PET-OMat-S (machine-learned potential) gives ScAlAs2 in R3m a frequency of the lowest Γ-point optical mode (negative values denote imaginary frequencies) of 47.40 cm-1.
LAK gives TiCu3O4 in P2/m (at 4.5 GPa) a magnetization M of 0.1 μB/atom.
SevenNet-l3i5 (machine-learned potential) predicts that fcc elemental iron in Fm-3m (remark: not the ground state) has a compression modulus of 123 GPa. When Fe (Fm-3m) is measured, the bulk modulus is 127 GPa (fcc, zero-pressure term of linear pressure fit, synchrotron X-ray diffraction).
GLLB-SC predicts that SnGe3Se4 in Pm (+1.5% uniaxial strain along [010]) has a computed band gap E_g of 1.2 eV.
HSEsol gives K2MnF4 in I4/mmm a magnetization M of 0.0 μB/atom.
r2SCAN gives SiO2 (silicon(IV) oxide) in C2221 (-4.5% biaxial strain in the (100) plane) an electron effective mass m* of 0.52 m₀. When SiO2 (amorphous) is measured, the electron mass is 0.5 m_e (film, tunnelling effective mass, thermally grown thin oxide, Fowler-Nordheim tunnelling).
LDA gives Bi2RuAlO6 in Fm-3m (at 4 GPa) a near-Fermi-level density of states (DOS, window half-width ≈ 0.2 eV) of 0.446 states/eV per atom.
PBEsol predicts that fcc wolfram has a volume per atom of 16 Å3/atom. Experiment gives W (Im-3m) a volume of 15.85 Å³/atom (298 K, diffraction).
GLLB-SC gives alpha-quartz-type carbon dioxide (at 5 GPa) a computed band gap E_g of 10.2 eV.
PET-OMat-S (machine-learned potential) predicts that CdPb2Te3 in C2 has a compression modulus of 27 GPa.
rev-vdW-DF2 gives WCrO6 in P21/m (+3% biaxial strain in the (001) plane, other dimensions held) an average distance from each atom to its closest neighbor of 1.736 Å, a minimum first-shell distance around O of 1.587 Å and a longest O–neighbour distance in the first coordination sphere of 2.018 Å.
LDA predicts that ZrSi2O6 in C2 has a computed direct band gap of 5.258 eV.
PBE gives ordered PbHf0.5Ti0.5O3 in Pmm2 (-1% biaxial strain in the (001) plane) a strain energy per atom of 1.314 meV atom⁻¹ and an average in-plane stress (tensile positive) of -1.414 GPa.
PET-OMAD-S+D3(BJ) (machine-learned potential) gives CdSiNSb in P3m1 (at 0.5 GPa) a volume per atom of 20 Å3/atom.
PET-OMAD-S (machine-learned potential) gives PbSnSSe in Pmm2 (remark: doubtful) a formation energy per atom of -0.5 eV atom⁻¹.
HSE06@PBE predicts that LaTaO4 (lanthanum orthotantalate) in I-4m2 (+1% uniaxial strain along [110]) has a computed band gap E_g of 4.2 eV.
PBE predicts that Pr6Fe4Pt13 in Im-3m has a formation energy per atom of -0.8 eV atom⁻¹.
PET-MAD-S 1.6 (machine-learned potential) predicts that ordered PbZr0.5Ti0.5O3 in I4mm (-1.6% biaxial strain in the (001) plane) has a volume per atom of 14 Å3/atom.
r2SCAN gives HfWCSi in R3m (-0.8% biaxial strain in the (0001) plane) a volume per atom of 14 Å3/atom.
PBEsol predicts that NbIr3 in Pm-3m has a volume per atom of 15 Å3/atom. Measurements on NbIr3 (Pm-3m) find a volume of 14.75 Å³/atom (diffraction).
PBE+D3 predicts that LiAsSe2 in C2/m (started as C2/m) has a formation energy per atom of -0.6 eV atom⁻¹.
PBE+D3(BJ) gives TaPtS4 in P2/m (at 2 GPa) a lattice parameter a of 5.316 Å, a lattice parameter b of 3.475 Å, a c of 5.932 Å, a density ρ of 7.641 g/cm3, an average distance from each atom to its closest neighbor of 2.422 Å and a minimum first-shell distance around Ta of 2.427 Å.
SevenNet-0 (machine-learned potential) gives NbZr3O8 in R-3m a frequency of the lowest Γ-point optical mode (negative values denote imaginary frequencies) of 91.96 cm-1.
optB88-vdW gives ScNbPS2 in R3m (-1.5% biaxial strain in the (0001) plane, other dimensions held) a near-Fermi-level density of states (DOS, window half-width ≈ 0.2 eV) of 0.453 states/eV per atom, a strain energy per atom of 5.184 meV atom⁻¹ and an average in-plane stress (tensile positive) of -2.989 GPa.